Computed values

[MS0] As1 Cu1 Se2, film, in (100) orientation,, ≈8-Å-thick layer, indices in the ordered crystal's lattice basis: electron affinity = 4.50 eV
[N12-SX] Ga1 P1 Rb1 (space group C2/m, No. 12), (010) surface plane, 4.0-Å-thick slab: electron affinity = 1.09 eV
[HSE] Cs1 Li1 Pb1 Se2 (space group C2/m, No. 12), (010) surface plane, 9.0-Å-thick slab: electron affinity = 1.41 eV
[r²SCAN] Br4 K2 Sn1 (space group C2/m, No. 12), (110) surface plane, 8.1-Å-thick slab: electron affinity = 2.68 eV
[DFT-LDA] H1 La1 O1 (space group F4̄3m, No. 216), (110) surface plane, 11.9-Å-thick slab: electron affinity = 1.63 eV
[HSE] Cs2 H5 N1 (space group Cm, No. 8), (010) surface plane, 8.8-Å-thick slab: electron affinity = 0.55 eV
[r²SCAN] HgGeSb2 (space group I-42d), (110) surface, 9.0 Å film: electron affinity = 4.55 eV
[MVS] lead metastannate (space group C2/m, No. 12), (100) surface plane, 18.8-Å-thick slab: electron affinity = 4.31 eV
[GGA-PBEsol] Be1 Cd2 S4 Zn1 (space group R3m, No. 160), (112̄0) surface plane, 3.8-Å-thick slab: electron affinity = 3.63 eV
[GGA-PBEsol] barium molybdate (space group P2₁/m, No. 11), (001) surface plane, 14.9-Å-thick slab: electron affinity = 1.70 eV
[HSE] BeZnS2 (space group I-42d), (110) surface, 5.4 Å film: electron affinity = 3.36 eV
[GGA-PBEsol] Bi1 Ca2 Mn1 O6 (space group C2/m, No. 12), (010) surface plane, 5.6-Å-thick slab (remark: not the ground state): electron affinity = 4.39 eV
[rVV10] ZnTe (space group R-3m), sheet, 2 layers: electron affinity = 4.55 eV [experiment: ZnTe (F-43m): electron affinity = 3.53 eV]
[DFT-LDA] V2CdBr6 (space group C2/m), sheet, 2 layers (remark: not the ground state): electron affinity = 3.99 eV
[r2SCAN+D3(BJ)] F6 Fr3 Ir1 (space group Fm3̄m, No. 225), (110) surface plane, 10.2-Å-thick slab: electron affinity = 1.62 eV
[HSE] HfO2 (space group C2/m), (001) surface, 8.1 Å film: electron affinity = 3.29 eV [experiment: HfO2 (phase not stated): electron affinity = 2.5 eV]
[r²SCAN] Al1 N1 O2 Zn2 (space group Cmc2₁, No. 36), (100) surface plane, 9.5-Å-thick slab: electron affinity = 3.30 eV
[vdW-DF2] Cu2GeO3 (space group Cc), (010) surface, 5.3 Å film: electron affinity = 5.11 eV
[r2SCAN+D3(BJ)] platinum disulfide (space group R3̄m, No. 166), atomically thin sheet, 3 ML: electron affinity = 4.81 eV
[optB86b-vdW] Bi1 S3 Sc1 (space group P2₁/m, No. 11), (100) surface plane, 12.2-Å-thick slab: electron affinity = 5.90 eV
[HSE06+D3] ordered InSe₀.₇₅S₀.₂₅ (space group P2/m, No. 10), atomically thin sheet, number of layers: 1: electron affinity = 4.15 eV
[r2SCAN+D3(BJ)] In1 Si1 Te3 (space group P3̄1m, No. 162), atomically thin sheet, number of layers: 1: electron affinity = 4.35 eV
[HSE] PbCdSnS3 (space group P3m1), (11-20) surface, 4.0 Å film: electron affinity = 2.86 eV
[r²SCAN] cubic potassium hexafluorogermanate, (110) surface plane, 8.7-Å-thick slab: electron affinity = 1.80 eV
[r2SCAN+rVV10] Al1 Ge2 O6 Ta1 (space group R3, No. 146), atomically thin sheet, number of layers: 1: electron affinity = 3.02 eV
[GGA-PBEsol] half-Heusler lithium zinc arsenide (space group F4̄3m, No. 216), (110) surface plane, 4.2-Å-thick slab: electron affinity = 2.72 eV
[HSEsol] ordered Cd₀.₈Hg₀.₂Se₀.₂Te₀.₈ (space group Imm2, No. 44), (100) surface plane, 9.1-Å-thick slab: electron affinity = 3.94 eV
[r2SCAN+D3(BJ)] ordered Cd₀.₈Hg₀.₂Se₀.₄Te₀.₆ (space group R3m, No. 160), (010) surface plane, 6.7-Å-thick slab: electron affinity = 3.90 eV
[r2SCAN+D3(BJ)] In3Al2Sb5 (space group I-4m2), (100) surface, 4.5 Å film: electron affinity = 3.69 eV
[r²SCAN] H2PbAlO2F3 (space group P-1), (010) surface, 11.6 Å film: electron affinity = 2.55 eV
[rev-vdW-DF2] Ge6 Sn1 Te8 (space group R3̄, No. 148), atomically thin sheet, number of layers: 1: electron affinity = 5.14 eV
[r2SCAN+rVV10+SOC] Sn2PtSe6 (space group P-31m), sheet, 2 layers: electron affinity = 4.72 eV